DFT results

[PBEsol] TiTaMoCo (F-43m) (remark: without LO-TO splitting): highest optical phonon frequency at Γ = 258 cm^-1
[r²SCAN] Cu1 V1 Zn2 (P4/mmm) (remark: not the ground state): magnetic moment = 0.50 μB/atom
[PBEsol] Cr1 Ru1 (Pm-3m): c12 = 252.4 GPa, c44 = 143.7 GPa, maximum spin magnetic moment on a single atom = 1.678 μB, isotropic Poisson ratio (VRH) = 0.399
[HSE06+D3] C7H5NO5 (P-1), +1.6% biaxial strain in the (100) plane: average volume per atom = 10.0 Å^3/atom; vs experimental value: unstrained C7H5NO5 (P-1): volume 9.91 Å³/atom (120 K, diffraction)
[HISS] Co1 Si1 Zr1 (Pnma): calculated E_gap = 0.00 eV
[RPA@r2SCAN] C1 Si1 Zr2 (P6_3/mmc): formation energy per atom = -0.84 eV per atom
[HSE06@PBE] Bi2 O6 Pb1 (P-31m), pressure: 7.5 GPa: calculated E_gap = 0.91 eV; vs experimental value: Bi2 O6 Pb1 (PbSb2O6 type, P-31m) at ambient pressure: optical gap 1.92 eV (diffuse reflectance)
[r²SCAN] Ag1 Al4 Li3 O8 (R-3m): effective mass of electrons = 0.69 mₑ